crystal, space group, case, functional, remark, result, observed
Sn2TaHf3, "P-3m1, #164", lattice fixed to that of Ti3TaSn2, WC, -, density of states within about 0.2 eV of the Fermi energy 0.487 states/eV per atom, -
AuAgRb2Cs2P2, "C2, #5", "[010], [100] shear strain component = +2.4%", PET-OMat-S+D3(BJ) (machine-learned potential), -, strain-induced change in total energy 0.210 meV/atom; shear component of the stress tensor 0.107 GPa, -
Al5N2P2Sb, I-4m2, -, PET-OMat-S (machine-learned potential), without LO-TO splitting, highest phonon wavenumber at q = 0 (without LO–TO splitting) 542 1/cm, -
ZnBi2O4, C2/m, -, PBEsol+D3(BJ), doubtful, hole eff. mass (directional harmonic avg.) 1.504 m_e, -
Al3Cu10Ni, "P3m1, #156", P = 16 GPa, vdW-DF3-opt1, doubtful, density of states within about 0.4 eV of the Fermi energy 0.377 states/eV per atom, -
kesterite ZnCu2GeTe4, -, -, r²SCAN, -, V/N 27.2 Å^3/atom, -
plutonium trifluoride, "P63/m, #176", -, r²SCAN, doubtful: it includes the strain energy of another functional's geometry, E_form -4.12 eV atom⁻¹, PuF3 (P-3c1): formation enthalpy -371 kcal/mol (298 K)
ordered Mg0.2Zn0.8S0.2Se0.8, "I-4m2, #119", lattice fixed to that of CdZn4SSe4, GAM, -, electron band mass 0.13 m_e, -
TaIrGe, F-43m, -, vdW-DF-cx, -, calculated band gap E_g 0.94 eV, "band gap 1.64 eV (cubic half-Heusler (LiAlSi-type), ceramic, 300 K, UV-vis diffuse reflectance)"
Ni3Cr, "P63/mmc, #194", -, GGA-PBEsol, not the ground state, E_form 0.00 eV atom⁻¹, -
Na2YLaTe4, P2/m, -, HSE06, -, calculated band gap E_g 1.96 eV, -
filled skutterudite Ru4LaSb12, -, -, WC, -, density of states within about 0.4 eV of the Fermi energy 0.508 states/eV per atom, -
manganese(II) bromide, "C2/m, #12", -, PBEsol+SOC, -, net spin moment 0.00 μB per atom, -
C3Si5, Pmm2, -, vdW-DF3-opt1, -, density of states within about 0.2 eV of the Fermi energy 0.208 states/eV per atom, -
copper germanium selenide, "Cc, #9", -, GGA-PBEsol, -, V/N 21.2 Å^3/atom, "volume 21.48 Å³/atom (293 K, diffraction)"
W2TaHfO8, "C2/m, #12", -, r²SCAN, -, "density 10.11 g/cc; avg. NN distance r_NN 2.016 Å; lattice parameter along the a axis 9.836 Å; unit cell dimension b 5.822 Å; cell length c 4.905 Å; ∠(a, c) of the conventional cell 91.17 °", -